Crystal & Symmetry & System & Theory & Remark & Result & experiment \\
\hline
Nb2Mn3Si & R-3m & - & PBEsol+DMFT & - & largest lasting moment of a d shell in the paramagnet 1.147 μB; largest instantaneous moment of a d shell 2.282 μB; mass enhancement of the quasiparticles 2.361 & - \\
rhombohedral Li2MgZnN2 & No. 160 & - & PBEsol & - & long-wavelength refractive index (mean over directions) 2.435 & - \\
trigonal Hf6N2O & No. 162 & at p = 5 GPa & HSE06 & without LO-TO splitting & highest zone-center phonon frequency 548 cm-1 & - \\
rhombohedral BaPdSi2 & No. 166 & - & PBEsol & without LO-TO splitting & highest zone-center phonon frequency 286 cm-1 & - \\
B2NP & P-4m2 & - & r2SCAN & - & volume 9 Å³/atom & - \\
cubic CoGaGe & No. 216 & - & PBEsol & - & phonon-limited resistivity at 300 K 20 μΩ cm & - \\
InGa4P2Sb3 & R3m & at 1 GPa & r²SCAN+SOC & - & density of states within about 0.2 eV of the Fermi level 0.017 states/eV per atom & - \\
CuPd2In & Fm-3m & - & HSE06 & - & volume 15 Å³/atom & - \\
Ca2In4S7O & R3m & - & HSE06 & doubtful: it includes the strain energy of another functional's geometry & energy of mixing from CaIn2O4 and CaIn2S4 in the Fd-3m structure 50.19 meV/atom & - \\
tetragonal LuInP2O8 & No. 119 & - & RS-DDH & - & calculated band gap 6.6 eV & - \\
Al2Ni3In & R-3m & - & PET-OMat-S (machine-learned potential) & - & formation energy -0.1 eV/atom & - \\
Cu2HgSiS4 & I-42m & - & PET-MAD-S 1.6 (machine-learned potential) & - & volume 19 Å³/atom & - \\
RbCsAu4P2 & I-4m2 & - & PBEsol & - & mean electron effective mass 0.15 m_e & - \\
Ga & Cmcm & at 6 GPa & r2SCAN & - & lowest optical phonon at the zone centre (negative if imaginary) 61.01 cm⁻¹ & - \\
monoclinic SrMoF6 & No. 12 & - & OFR2 & doubtful: it includes the strain energy of another functional's geometry & formation energy -3.0 eV/atom & - \\
tetragonal MgZnSe2 & No. 122 & - & SCAN+rVV10 & - & hole mass (harmonic mean over directions) 0.410 m_e & - \\
orthorhombic Hg3BeSeTe3 & No. 25 & - & HSE06 & - & calculated smallest direct gap 0.570 eV & - \\
rhombohedral zinc germanium arsenide & No. 160 & - & r2SCAN & without LO-TO splitting & highest zone-center phonon frequency 289 cm-1 & ZnGeAs2 (I-42d): highest zone-centre phonon = 276 cm⁻¹ (room-temperature micro-Raman) \\
orthorhombic gallium niobate & No. 30 & - & r²SCAN+rVV10 & - & energy relative to the C2/m structure 1.36 meV/atom & - \\
trigonal barium zincate & No. 152 & - & PBEsol & - & formation energy -2.1 eV/atom & - \\
VPd & P4/mmm & - & HSE06 & - & density of states within about 0.2 eV of the Fermi level 0.663 states/eV per atom; mean Fermi velocity 5.266 10⁵ m/s & - \\
Ge2SSe3 & Cm & - & rVV10 & - & hole mass (harmonic mean over directions) 1.361 m_e & - \\
rhombohedral Ga2B2P3Sb & No. 160 & - & PBEsol & without LO-TO splitting & highest zone-center phonon frequency 746 cm-1 & - \\
CsAgPo & P4/nmm & +1% biaxial strain in the (001) plane & PET-MAD-S 1.6 (machine-learned potential) & without LO-TO splitting & highest zone-center phonon frequency 86 cm-1 & - \\
tetragonal TiTaV2Ge2 & No. 99 & - & r2SCAN & - & formation energy -0.5 eV/atom & - \\
trigonal Al3N2As & No. 156 & - & rev-vdW-DF2 & - & density of states within about 0.2 eV of the Fermi level 0.171 states/eV per atom & - \\
NbReSSe3 & P3m1 & - & LDA & - & net magnetic moment 0.0 μB/atom & - \\
BaPbTe2 & R-3m & - & LDA & - & elastic Debye temperature 176.1 K & - \\
tetragonal Hg2BC2 & No. 139 & - & PBEsol & - & density of states within about 0.2 eV of the Fermi level 0.243 states/eV per atom; elastic constant C11 178.7 GPa; elastic constant C12 112.2 GPa; elastic constant C13 58.08 GPa; elastic constant C33 165.3 GPa; elastic constant C44 24.09 GPa & - \\
MgCd2WO6 & R3 & - & LDA & - & hole mass (harmonic mean over directions) 2.497 m_e & - \\
Al2SSe2 & Cm & - & r2SCAN & - & formation energy -1.1 eV/atom & - \\
V5Sn & Cmmm & - & HSE06 & - & formation energy -0.1 eV/atom & - \\